DFT results

Q: What does rSCAN give for orthorhombic magnesium germanium nitride?
A: The calculated width of the largest electronic gap close to EF is 3.376 eV and the calculated E_LUMO − E_HOMO is 3.376 eV.
Experiment gives MgGeN2 (Pna21) a band gap of 4.28 eV (film, optical transmittance).

Task: estimate the HSE06+D3(BJ) result for a neutral vacant Ga site (Va_Ga) (site 4 of 4) in ordered GaSe0.75S0.25 [Pmn2_1] (32-atom cell) (remark: doubtful).
Answer: calculated width of the largest electronic gap close to EF 1.036 eV, net spin magnetization integrated over the cell 0.500 μB and largest on-site spin moment 0.071 μB

Task: estimate the HSE result for Cd at the Ag position (Cd_Ag) (next to 6 Ag and 3 Se) in CsAg3Se2 [C2/m] (1 in 18).
Answer: calculated width of the largest electronic gap close to EF 0.750 eV and calculated E_LUMO − E_HOMO 0.000 eV

Q: What does EV93 give for CsKPdH4 [I-4m2]?
A: The calculated width of the largest electronic gap close to EF is 2.850 eV and the calculated E_LUMO − E_HOMO is 2.850 eV.